DFT results

formula & space group & system & method & result & experiment \\
\hline
orthorhombic FePtNi$_2$ & No. 25 & - & optB86b-vdW & magnetic moment 1.18 μB/atom & - \\
ordered GaTe$_{0.5}$Se$_{0.5}$ & - & two-dimensional (2D) nanosheet & HSE06 & calculated minimum vertical band gap 2.502 eV & - \\
monoclinic InAuSb$_2$ & No. 12 & - & PBE & atomic volume 25.5 Å³/atom & - \\
LiCl & P63mc & - & HSE06@PBE & calculated minimum vertical band gap 7.296 eV & LiCl (Fm-3m): band gap 9.4 eV \\